C15H26O3S (P1): calculated and measured properties

Volume
- lab: 8.56 Å³/atom (293 K, diffraction)
- calculated, MACE-MPA-0+D3(BJ) (machine-learned potential): 9.274 Å³/atom
- calculated, rVV10: 8.081 Å³/atom
- calculated, r2SCAN+rVV10: 7.91 Å³/atom